DFT results

Formula	Symmetry	Case	Theory	Remark	Result	experimental value
Ge3PbSi2	No. 20	-	DFT-r2SCAN	-	formation enthalpy 0.1 eV atom⁻¹	-
BrCN	No. 59	at p = 1.5 GPa	HSE06+BSE	-	binding energy E_b of the lowest-energy direct exciton 1.871 eV; lowest bright exciton energy 4.500 eV; n_BSE(589 nm) 1.852	-
strontium calcium titanium oxide SrCaTi4O10	No. 1	(100) in-plane biaxial strain of -1%	PET-MAD-S 1.6 (machine-learned potential)	-	elastic strain energy 1.600 meV/atom; average in-plane stress (σ_xx + σ_yy)/2 (tensile > 0) -1.918 GPa	-
Kr	Im-3m	at 2 GPa	SCAN0	-	calculated band-gap energy 9.9 eV	Kr (solid, Fm-3m) at ambient pressure: band gap 11.7 eV
FeNi2Co2Pt4 intermetallic	No. 8	-	BEEF-vdW	doubtful: it includes the strain energy of another functional's geometry	formation enthalpy -0.1 eV atom⁻¹	-
Ru8Ga	I4/mmm	-	AM05	doubtful: it includes the strain energy of another functional's geometry	formation enthalpy 0.0 eV atom⁻¹	-
C6H4S4	No. 2	at p = 1.5 GPa	HSE06+D3	-	unit-cell parameter a 7.609 angstrom; length of lattice vector b 8.215 angstrom; unit-cell parameter c 12.42 angstrom; theoretical density 1.825 g/cm³; average distance from each atom to its closest neighbor 1.302 angstrom; minimum first-shell coordination distance d_min of S 1.724 angstrom	C6H4S4 (P-1): a = 8.31, b = 12.78, c = 7.958 Å (100 K, X-ray diffraction, on the paper's own axes)
Hf6SnBi2	P-62m	P-62m order with 50% unlike pairs	DFT-PBEsol	-	calculated band-gap energy 0.0 eV	-
Fe2Co2Ga	R-3m	-	DFT (LDA)	-	elastic modulus C13 118.4 GPa; elastic modulus C33 427.5 GPa; elastic modulus C44 83.58 GPa; largest local spin magnetic moment μ_spin 2.343 Bohr magnetons; MAE (positive for easy axis) 0.102 meV/atom; MCA energy density (+ easy axis, − easy plane) 1.518 MJ/m³	-
SrCuSn intermetallic	No. 194	-	DFT (LDA)	doubtful: it includes the strain energy of another functional's geometry	formation enthalpy -0.4 eV atom⁻¹	-
NbMoCu3Al3 intermetallic	No. 25	-	MACE-MPA-0 (machine-learned potential)	without LO-TO splitting	highest-frequency Γ mode without LO–TO splitting 291 1/cm	-
FeCo2Zn intermetallic	No. 225	-	DFT-r2SCAN	-	bulk elastic modulus 180 GPa	-
TiWCu2Rh2 intermetallic	No. 44	-	DFT-HSE06	-	density of electronic states g(E) within roughly 0.2 eV on either side of the Fermi level 0.696 states/eV per atom	-
C2H10N2O5	P21212	at 4 GPa	DD-RSH-CAM	-	calculated minimum vertical band gap 7.878 eV	-
C12H12N2Te2	No. 2	-	rVV10	-	mean atomic volume 11 Å³/atom	volume 11.63 Å³/atom (93 K, diffraction)
LuF3	Pm-3m	-1.2% uniaxial strain along [001]	HSE06@PBE	-	calculated band-gap energy 9.2 eV	-